| formula | symmetry | case | method | result | experiment |
|---|---|---|---|---|---|
| magnesium zinc oxide Mg3ZnO4 | No. 8 | - | DFT (PBEsol) | Hill-averaged shear modulus G_H 43.51 GPa; Hill-averaged Young's modulus 117.0 GPa; frequency of the highest optical mode at Γ in the computed cell 542.0 1/cm; E_mix (ref. ZnO and MgO, both P63mc) -4.841 meV per atom; ν_H 0.345; v_L (polycrystal) 7.204 km s⁻¹ | - |
| B19 MoPt | - | - | DFT-LDA | DOS within ~0.2 eV of E_F 0.703 states/eV per atom; mean magnitude of the group velocity on the Fermi surface 3.882 10⁵ m/s | - |
| L12 ScGa3 | Pm-3m | on the lattice of ScAl3 | DFT (PBE) | DOS within ~0.2 eV of E_F 0.419 states/eV per atom; mean magnitude of the group velocity on the Fermi surface 6.951 10⁵ m/s | - |
| hafnium magnesium boride Hf2MgB6 | No. 166 | - | PET-OMAD-S (machine-learned potential) | volume per atom 9.7 Å^3/atom | - |
| gallium aluminum nitride GaAlN2 | No. 166 | [0001] axis strained by +1.6%, remaining dimensions unchanged | DFT (PBEsol) | strain energy per atom 4.021 meV per atom; σ_uniaxial (tensile > 0) 9.212 GPa | - |
| zinc-blende ZnTe | - | [111] axis strained by +3%, remaining dimensions unchanged | DFT (PBEsol) | strain energy per atom 5.609 meV per atom | - |
| scandium indium nitride ScInN2 | No. 122 | - | rev-vdW-DF2 | m_e* 0.48 m_0 | - |
| hafnium ruthenium nitride HfRuN | No. 156 | - | MACE-MPA-0 (machine-learned potential) | min. optical phonon freq. at Γ (imag. as negative) 62.84 1/cm | - |
| GaBP2 | No. 156 | - | DFT (PBEsol) | min. optical phonon freq. at Γ (imag. as negative) 114.1 1/cm | - |
| w-BN | P63mc | at 8 GPa | HSE06@PBE | calculated E_g 6.54 eV | BN (hexagonal, P63/mmc) at ambient pressure: band gap 6.0 eV |
| CuAu-I AlGaAs2 | - | - | DFT (PBE) | volume per atom 23.8 Å^3/atom | - |
| hexagonal tungsten mononitride | No. 187 | - | DFT (PBEsol) | volume per atom 10.1 Å^3/atom | volume 10.23 Å³/atom (diffraction) |
| tantalum tungsten molybdenum nitride TaWMoN3 | No. 156 | - | DFT (PBEsol) | bulk resistivity × MFP, basal plane 7.641 10⁻¹⁶ Ω m²; ρ_0λ along c 10.16 10⁻¹⁶ Ω m²; ν_H 0.288; v_L (polycrystal) 6.769 km s⁻¹; polycrystalline shear wave velocity 3.693 km s⁻¹; θ_D from elastic constants 565.2 K | - |
| CsCl-type TaMo | - | - | EAM (force field) | volume per atom 16.7 Å^3/atom | - |
| α-Zr | P63/mmc | - | DFT (PBEsol) | DOS within ~0.2 eV of E_F 1.014 states/eV per atom; mean magnitude of the group velocity on the Fermi surface 2.938 10⁵ m/s; free-carrier plasma energy averaged over all directions 4.134 eV; ħω_p,ab 3.938 eV; intraband plasma frequency ω_p (E ∥ c) 4.500 eV; ρ × λ (directional average) 12.40 10⁻¹⁶ Ω m² | - |
| antifluorite Na2Se | Fm-3m | - | HSE06 hybrid DFT | calculated minimum direct band gap 3.019 eV | - |